First-principles data

Compound  Space group  System  Method  Remark  Result  experimental value
Sc6P2As3Sb  C2/m  -  r²SCAN-L  -  N(E) within ~0.4 eV of EF 0.137 states/eV per atom  -
Hf2PdH2  I4/mmm  V_Hf^0, 25-atom supercell  optB88-vdW  -  N(E) within ~0.4 eV of EF 0.545 states/eV per atom  -
LaPt6Ga4  P-6m2  -  HISS  -  N(E) within ~0.4 eV of EF 0.331 states/eV per atom  -
BaCu2Si  R-3m  -  r²SCAN+SOC  -  N(E) within ~0.4 eV of EF 0.406 states/eV per atom  -
Pt3SSe3Te2  Cm  V_Pt^0 (next to 5 Se and 1 Te), 27-atom supercell  HSE06+D3(BJ)  doubtful: the average over energy may be far from the value at the Fermi level itself, and can even change the other way  N(E) within ~0.4 eV of EF 0.136 states/eV per atom  -
CoPt3  Pm-3m  -  r2SCAN meta-GGA  -  N(E) within ~0.4 eV of EF 0.800 states/eV per atom; spin polarisation of the electronic states near the Fermi level -18.90 %; largest local magnetic moment (spin contribution) 2.236 μB  ordered moment 1.64 μB (for Co, polarized neutron diffraction)
V4AuC2S  P-6m2  -  LAK  -  N(E) within ~0.4 eV of EF 0.618 states/eV per atom  -
Y2Pt  Pnma  Ni_Pt, 1 out of 8  r²SCAN+SOC  -  N(E) within ~0.4 eV of EF 0.890 states/eV per atom  -